First-principles data

formula  symmetry  system  theory  remark  calculated electronic band gap [eV]  lab value
In2MoO6  P42/mnm  -  HSE06  -  2.40  -
Ba₈Sr₈Ca₇SnMo₈O₄₈  F-43m  -  r2SCAN  -  0.00  -
TlHgCl₃  Pnma  -  HSE06+D3  -  3.76  band gap 2.74 eV (single crystal, 292 K, optical absorption edge)
KCd(NO₂)₃  R3  -  HSE06  -  4.08  -
Ga₃Re(NO₂)₄(NO₃)₁₆  P1  -  HSE06  -  1.62  -
La₂O₂(O₂)  C2/m  -  HSE06  -  5.31  -
Ag₅GeO₄  P2₁/c  -  HSE06  -  1.67  -
CuIn8(PF6)7F6  P1  -  HSE06  -  3.75  -
NaPb₂IO₆  P2₁/c  -  r²SCAN+rVV10  -  3.51  -
Cd₂BeO₃  Cmc2₁  start: r²SCAN  GW (G0W0@r²SCAN)  -  2.41  -
SrCoOS  P63mc  -  r²SCAN+rVV10  -  1.36  -
ordered Sc₂.₅In₀.₅N₂  R-3m  -  HSE06  -  0.00  -
CaRhAu  Imma  -  r2SCAN  -  0.00  -
BaAg₂Al₃  P6/mmm  -  r2SCAN  -  0.00  -
Ba8Sr7Rh(O2)16  P1  -  HSE06  -  2.57  -
SrLaAl₃O₇  Cmm2  -  r2SCAN  -  5.10  -
In₂Te₅ (diindium pentatelluride)  C2/m  -  HSE06  -  1.10  -
PrSbO₄  P2₁/c  -  HSE06  4f levels left out  4.10  -
Cd₃Zn₁₂VSe₁₆  R3m  -  HSE06  -  1.23  -
Cu2InAlTe2Se2  C2  -  r²SCAN+rVV10  -  0.66  -
BaAg₂O₂  I4₁/amd  -  HSE06  -  3.09  -
TaTeS  P2/m  -  r2SCAN  -  0.00  -
chalcopyrite-type CuPN₂  -  -  HSE06  -  3.25  -
BaMg₂Cl₆  P-31m  -  HSE06  -  6.95  -
NaBa₁₅Sn₈Te₂₄  P1  -  HSEsol  -  0.00  -
ordered Cd₀.₈Zn₀.₂S  R3m  -  DD-RSH-CAM with spin-orbit coupling  -  2.75  -
Cs2LiNbO4  Cmc21  -  r2SCAN  -  4.97  -
3C-silicon carbide  -  -  HSE06  -  2.22  band gap 2.3 eV (β (cubic, 3C))
CdZn₂Se₃  Cc  -  DD-r²SCANH with spin-orbit coupling  -  2.33  -
In₂Se₃ (indium(III) selenide)  Cm  treated as non-magnetic  r²SCAN+rVV10  -  0.85  In2Se3 (alpha (3R), rhombohedral layered, R3m): band gap 1.25 eV (300 K, scanning tunnelling spectroscopy)
Au3Pb2  P-3m1  -  r²SCAN+rVV10  -  0.00  -
Ho₄OsGe  Pnma  -  HSE06  4f levels left out  0.00  -